Simulation summary

crystal & symmetry & experimental value & functional & remark & formation enthalpy [eV per atom] \\
\hline
lead cobalt niobium oxide Pb2CoNbO6 & Fm-3m, #225 & - & hybrid DFT (HSE06) & doubtful: it includes the strain energy of another functional's geometry & -1.73 \\
InGaAsSb & P4/mmm & - & hybrid DFT (HSE06) & - & 0.03 \\
PbSnSeTe & P4mm, #99 & - & DFT (PBEsol) & - & -0.39 \\
gamma-InSe & - & formation enthalpy = -118 kJ/mol, or -0.611 eV per atom (at 298 K) & HSE06+D3(BJ) & doubtful: it includes the strain energy of another functional's geometry & -0.59 \\
Pt2Li & Fd-3m & - & PET-OMAD-S (machine-learned potential) & - & -0.36 \\
SrCd6Zn4 intermetallic & P-6m2, #187 & - & hybrid DFT (HSE06) & - & -0.12 \\
YHg2Al2 & I4/mmm & - & DFT (PBEsol) & - & -0.36 \\
ordered Fr4Hf0.5Zr0.5Te4 & Amm2, #38 & - & DFT (PBEsol) & - & -0.96 \\